Simulation summary

DD-r2SCANH run on LaAuO2 (R-3m), +1.5% biaxial strain in the (0001) plane, other dimensions held finished: calculated band gap = 4.4 eV
r2SCAN+SOC run on Ti6SiSn2 (P-62m) finished: density of states within about 0.2 eV of the Fermi level = 0.507 states/eV per atom
HISS run on V₅Si (R3̄m), on the lattice of Ti5Si (remark: doubtful: a control may not isolate what it is meant to, or may not be quite as described) finished: density of states within about 0.2 eV of the Fermi level = 1.137 states/eV per atom
PET-OMAD-S (machine-learned potential) run on GaInZn₄Y₆ (C2/m) (remark: without LO-TO splitting) finished: top optical phonon = 177 cm-1
rVV10 run on Ge₂S₃ (R3̄), +2% uniaxial strain along [0001], other dimensions held finished: calculated smallest direct gap = 0.464 eV
HISS run on RuW₄Ta (P3̄m1) finished: calculated band gap = 0.0 eV
rev-vdW-DF2 run on TaS₂ (R3̄m) finished: volume = 19 Å³/atom; vs measured: TaS2 (Fmm2): volume 35.06 Å³/atom (diffraction)
LDA run on HfCuP₂ (P4/nmm) finished: volume = 14 Å³/atom
rMS-RPBEl run on Ga₃InP₂Sb₂ (P3m1), -1.5% biaxial strain in the (0001) plane finished: density of states within about 0.2 eV of the Fermi level = 0.032 states/eV per atom
r2SCAN+D3(BJ) run on AuNCO (Cmcm) finished: energy of formation = 0.4 eV/atom
PBEsol run on Hf₂ScLu₃C₄ (C2) finished: energy of formation = -0.5 eV/atom
TM run on Hg2SnPbAs4 (I-42m) finished: volume = 29 Å³/atom